DFT results

Compound & Space group & observed & Functional & Result \\
\hline
As1 Mg6 Sn1 & Amm2 & - & PET-OMat-S (machine-learned potential) & polycrystalline shear modulus in the Voigt-Reuss-Hill approximation 11.35 GPa; VRH-averaged elastic modulus E 30.92 GPa; Voigt-Reuss-Hill Poisson ratio ν$_{VRH}$ 0.362; longitudinal sound speed in the polycrystalline material 4.093 km s⁻¹; polycrystalline shear wave velocity 1.904 km s⁻¹; Θ$_D$ (elastic) 226.1 K \\
Eu1 O6 Pb1 Ti2 & P4/mmm & - & MACE-MPA-0 (machine-learned potential) & polycrystalline shear modulus in the Voigt-Reuss-Hill approximation 96.43 GPa; VRH-averaged elastic modulus E 245.2 GPa; C$_{11}$ 305.9 GPa; C$_{12}$ 116.8 GPa; C$_{13}$ 114.2 GPa; C$_{33}$ 307.2 GPa \\
H1 K1 & Fm-3m & - & MACE-MPA-0 (machine-learned potential) & polycrystalline shear modulus in the Voigt-Reuss-Hill approximation 11.78 GPa; VRH-averaged elastic modulus E 29.75 GPa; C$_{11}$ 38.76 GPa; C$_{12}$ 12.03 GPa; C$_{44}$ 10.82 GPa \\
zinc-blende HgSe & F-43m & shear modulus = 14.8 GPa (isotropic average of measured elastic constants), C11 = 62.2 GPa (ultrasonic wave velocities), C12 = 51.05 GPa (0 K, 10 MHz ultrasonic pulse-echo), C44 = 22.7 GPa (ultrasonic wave velocities) & MACE-MPA-0 (machine-learned potential) & polycrystalline shear modulus in the Voigt-Reuss-Hill approximation 13.29 GPa; VRH-averaged elastic modulus E 35.90 GPa; C$_{11}$ 48.88 GPa; C$_{12}$ 35.49 GPa; C$_{44}$ 20.99 GPa \\
Co1 Cu4 & R-3m & - & PET-OMat-S (machine-learned potential) & polycrystalline shear modulus in the Voigt-Reuss-Hill approximation 56.69 GPa; VRH-averaged elastic modulus E 151.2 GPa; C$_{11}$ 254.9 GPa; C$_{12}$ 117.4 GPa; C$_{13}$ 89.61 GPa; C$_{33}$ 261.1 GPa \\
Na2TiO3 & Immm & - & MACE-MPA-0 (machine-learned potential) & polycrystalline shear modulus in the Voigt-Reuss-Hill approximation 77.30 GPa; VRH-averaged elastic modulus E 188.8 GPa; Voigt-Reuss-Hill Poisson ratio ν$_{VRH}$ 0.221; longitudinal sound speed in the polycrystalline material 7.774 km s⁻¹; polycrystalline shear wave velocity 4.652 km s⁻¹; Θ$_D$ (elastic) 689.3 K \\
Cl4 Pt1 Rb2 & P4/mmm & - & PET-OMAD-S (machine-learned potential) & polycrystalline shear modulus in the Voigt-Reuss-Hill approximation 7.45 GPa; VRH-averaged elastic modulus E 18.59 GPa; C$_{11}$ 23.28 GPa; C$_{12}$ 4.80 GPa; C$_{13}$ 8.04 GPa; C$_{33}$ 21.92 GPa \\
Cd2HgS2Se & P3m1 & - & PET-OMAD-S (machine-learned potential) & polycrystalline shear modulus in the Voigt-Reuss-Hill approximation 15.22 GPa; VRH-averaged elastic modulus E 41.87 GPa; C$_{11}$ 81.99 GPa; C$_{12}$ 45.66 GPa; C$_{13}$ 40.83 GPa; C$_{33}$ 87.08 GPa \\